DFT results

SCAN run on wurtz-stannite Cu2CdSiS4 finished: lattice parameter along the a axis = 7.591 angstrom, b-axis lattice constant = 6.427 angstrom, c-axis lattice parameter = 6.224 angstrom [measured: a = 7.609, b = 6.481, c = 6.249 Å (single crystal, 296 K, single-crystal XRD, on the paper's own axes)]